{"formula": "Bi3O4Cl", "sg": "C2/c", "xc": "BLYP", "average volume per atom [Å^3/atom]": 21.4, "expt.": "volume = 18.66 Å³/atom (293 K, diffraction)"}